{"formula": "tetragonal double perovskite strontium zinc tungstate", "xc": "r2SCAN", "conduction-band effective mass [m_e]": 2.01}
{"formula": "NaCdAs", "sg": "Pca2₁", "xc": "r2SCAN", "conduction-band effective mass [m_e]": 0.11}
{"formula": "HfSnS₃", "sg": "Cmc2₁", "xc": "r²SCAN+rVV10", "conduction-band effective mass [m_e]": 0.78}
{"formula": "ZnInGaO₄ (indium gallium zinc oxide)", "sg": "P2/m", "experiment": "ZnInGaO4 (amorphous): electron mass = 0.34 m_e", "xc": "r2SCAN", "conduction-band effective mass [m_e]": 0.24}
{"formula": "PbSn(BO3)2", "sg": "R-3", "xc": "r2SCAN", "conduction-band effective mass [m_e]": 0.54}
{"formula": "BaSiH₂", "sg": "Pnma", "xc": "r2SCAN", "conduction-band effective mass [m_e]": 0.44}
{"formula": "palmierite-type lead orthovanadate", "xc": "r2SCAN", "conduction-band effective mass [m_e]": 5.16}
{"formula": "ordered Mg₀.₅Cd₀.₅Br₂", "sg": "R3̄m", "xc": "r2SCAN", "conduction-band effective mass [m_e]": 0.39}
{"formula": "BiTeBr", "sg": "P3m1", "experiment": "electron mass = 0.16 m_e (in the basal plane, Shubnikov-de Haas oscillations)", "xc": "r²SCAN+rVV10", "conduction-band effective mass [m_e]": 0.23}
{"formula": "RbAgHfTe₃", "sg": "P2₁/m", "xc": "r²SCAN+rVV10", "conduction-band effective mass [m_e]": 0.61}
{"formula": "W2MoSe4S2", "sg": "P3m1", "xc": "r²SCAN+D4", "conduction-band effective mass [m_e]": 0.43}
{"formula": "thortveitite-type In2Ge2O7", "sg": "C2/m", "xc": "r2SCAN", "conduction-band effective mass [m_e]": 0.28}
{"formula": "AgFe₂GaTe₄", "sg": "I4̄2m", "xc": "r²SCAN+rVV10", "conduction-band effective mass [m_e]": 1.13}
{"formula": "delafossite cuprous ferrite", "xc": "r²SCAN+U", "conduction-band effective mass [m_e]": 1.81}
{"formula": "MoSeS (molybdenum sulfide selenide)", "sg": "P3̄m1", "xc": "HSE06 with spin-orbit coupling where it matters", "conduction-band effective mass [m_e]": 0.72}
{"formula": "LiMgCd₃P₃", "sg": "Cm", "xc": "r2SCAN", "conduction-band effective mass [m_e]": 0.12}
{"formula": "willemite-II silicon nitride", "experiment": "Si3N4 (amorphous): electron mass = 0.5 m_e (film, approximate value)", "xc": "r2SCAN", "conduction-band effective mass [m_e]": 0.80}
{"formula": "BaPb4Se5", "sg": "I4/m", "xc": "r²SCAN+rVV10", "conduction-band effective mass [m_e]": 0.28}
{"formula": "emplectite (BiCuS₂)", "xc": "r²SCAN+rVV10", "conduction-band effective mass [m_e]": 0.59}
{"formula": "Ba₃Mn₂Cd₄Sb₆", "sg": "P3̄m1", "xc": "r²SCAN+rVV10", "conduction-band effective mass [m_e]": 0.14}
{"formula": "In₄S₃", "sg": "Pnnm", "xc": "r2SCAN", "conduction-band effective mass [m_e]": 0.26}
{"formula": "Tl₂TeCl₆", "sg": "Fm3̄m", "xc": "r²SCAN+rVV10", "conduction-band effective mass [m_e]": 0.54}
{"formula": "ordered SnSe₀.₅S₀.₅", "sg": "Pmc2₁", "xc": "r2SCAN", "conduction-band effective mass [m_e]": 0.23}
{"formula": "In₃AsTe₂I₂", "sg": "P3m1", "xc": "r²SCAN+rVV10", "conduction-band effective mass [m_e]": 0.13}